TiVGe2Si2 (space group F222); PET-OMAD-S (machine-learned potential); bulk modulus B: 142 GPa
gray tin (tin); PBEsol+D3(BJ); bulk modulus B: 46 GPa [observed: bulk modulus 42.5 GPa (semiconducting form)]
Sc2YN3 (space group I4/mmm); DFT-PBE; bulk modulus B: 177 GPa
Cd2SnS2Se (space group P3m1, trigonal); DFT-PBE; bulk modulus B: 29 GPa
HfWN2 (space group P-6m2); PET-OMat-S (machine-learned potential); bulk modulus B: 307 GPa
In2PSb (space group R3m); DFT-PBEsol; bulk modulus B: 52 GPa
Ga2Al2SbAs3 (space group Amm2, orthorhombic); PET-MAD-S 1.6+D3(BJ) (machine-learned potential); bulk modulus B: 65 GPa
Ru6BSi2 (space group P-62m, hexagonal); SevenNet-0 (machine-learned potential); bulk modulus B: 213 GPa
niobium carbide (NbC) (space group Fm-3m, cubic), in the unit cell of HfC; SevenNet-0 (machine-learned potential); bulk modulus B: 195 GPa [observed: NbC (Fm-3m): bulk modulus 307 GPa (initial value from lattice parameter compression, shock-based marker pressure scale, high-pressure X-ray diffraction)]
TaNbAl6 (space group C2/m, monoclinic); PET-OMat-S (machine-learned potential); bulk modulus B: 126 GPa
alpha-germanium; WC; bulk modulus B: 68 GPa [observed: bulk modulus 77 GPa (diamond cubic)]
cubic gallium antimonide; PW91; bulk modulus B: 46 GPa [observed: bulk modulus 56.2 GPa (300 K, from elastic constants)]